Simulation summary

Q: What does SevenNet-0 (machine-learned potential) give for Mn2FeGe in Ama2 (-3% uniaxial strain along [001])?
A: The mean atomic volume is 11.7 Å3/atom.

Task: estimate the RPBE result for C3Si in P-4m2 (+2% biaxial strain in the (001) plane, other dimensions held).
Answer: E$_{strain}$ 12.07 meV atom⁻¹ and mean biaxial stress (tension positive) 11.47 GPa

Q: What does GW (G0W0 from PBE) give for anatase-type SnO$_{2}$ (-4.5% biaxial strain in the (100) plane)?
A: The calculated minimum direct band gap is 4.321 eV.
Experimentally, SnO2 (P42/mnm) has a band gap of 3.5 eV (n-type electrode).

Task: estimate the GGA-PBE result for ordered In$_{0.5}$Ga$_{0.5}$AlO$_{3}$ in #146 (+1% biaxial strain in the (0001) plane).
Answer: length of lattice vector a 5.134 Å, lattice parameter c 13.49 Å, mass density 5.412 g/cc, average nearest-neighbour interatomic distance 1.949 Å, shortest In–X distance (X in the first shell) 2.109 Å and distance from In to its farthest first-shell neighbor 2.298 Å

Q: What does PBE+D3(BJ) give for Sr$_{6}$N$_{2}$PSb in #123?
A: The conduction-band effective mass is 0.23 m₀.

Task: estimate the GGA-PBEsol result for cinnabar-type HgSe in #154.
Answer: single-crystal elastic constant C13 26.08 GPa, single-crystal elastic constant C33 59.67 GPa, single-crystal elastic constant C44 19.21 GPa, Voigt-Reuss-Hill Poisson ratio ν$_{VRH}$ 0.298, longitudinal wave velocity of the polycrystalline aggregate 2.388 km/s and transverse elastic wave velocity in the polycrystal 1.282 km/s
In the lab, HgSe (F-43m) shows a Poisson's ratio of 0.361 (isotropic average of measured elastic constants).

Q: What does GGA-PBEsol give for Re$_{2}$Si in #139?
A: The elastic-constant Debye temperature T$_{D}$ is 434.1 K.

Q: What does GGA-PBEsol give for ordered RuGe$_{0.25}$Si$_{0.75}$ in #146 (+2% biaxial strain in the (0001) plane, other dimensions held)?
A: The E$_{strain}$ is 16.66 meV atom⁻¹ and the mean biaxial stress (tension positive) is 9.547 GPa.

Task: estimate the r²SCAN result for YSc$_{2}$N$_{3}$ in #164 (-2% uniaxial strain along [0001]) (remark: without LO-TO splitting).
Answer: top zone-centre optical mode 641 cm⁻¹

Task: estimate the PW91 result for 3C-SiC in F-43m (-1% biaxial strain in the (001) plane).
Answer: mean atomic volume 10.4 Å3/atom
Experimentally, unstrained SiC (F-43m) has a volume of 10.35 Å³/atom (diffraction).

Q: What does r²SCAN give for Rb4Pd3Ni3S8 in C2 (+2% biaxial strain in the (001) plane, other dimensions held)?
A: The calculated energy band gap is 1.16 eV.

Task: estimate the LAK result for NiCo$_{2}$Si$_{2}$ in #156.
Answer: density of states within about 0.2 eV of the Fermi energy 0.667 states/eV per atom